Formula, Space group, System, observed, Functional, Volume [Å^3/atom]
AuCsSe, "Cmcm, orthorhombic", -, volume = 35.34 Å³/atom (diffraction), DFT (PBEsol), 35.1
Ta2MgC, "P6_3/mmc, hexagonal", -, -, MACE-MPA-0 (machine-learned potential), 15.5
Au3AgZn2, P4/mmm, -, -, AM05, 15.9
Sn2Cu2Ag, "P-6m2, hexagonal", -, -, SOGGA, 18.7
Mo3Nb5, "Pmm2, orthorhombic", -, -, PET-OMat-S (machine-learned potential), 17.3
NbLa2LiO6, "P2_1/c, monoclinic", -, -, BEEF-vdW, 13.2
Po3TeCl4, "Cm, monoclinic", -, -, rVV10, 31.1
GaInCu2Te4, "I-42m, tetragonal", under biaxial strain of +0.5% in the (001) plane, -, PET-MAD-S 1.6 (machine-learned potential), 28.9
GaAt3, "C2/m, monoclinic", -, -, HSE06+D3(BJ), 36.5
WNa2O2F4, "C2/m, monoclinic", -, WNa2O2F4 (Pbcn): volume = 13.99 Å³/atom (diffraction), DFT (PBEsol), 15.5
InZnY2, "P4/mmm, tetragonal", -, -, DFT (r2SCAN), 24.5
TlCs2Cl3, "Immm, orthorhombic", under biaxial strain of +1.5% in the (001) plane, -, hybrid DFT (HSE06), 41.1
Zr3ScFe2Pd2, I4mm, -, -, DFT (r2SCAN), 17.4
HfPtAg, I4mm, -, -, OFR2, 17.3
GaV4C2P, "P-6m2, hexagonal", -, -, DFT (PBEsol), 11.2
Zn3CdSe2STe, "Cm, monoclinic", -, -, vdW-DF3-opt1, 24.4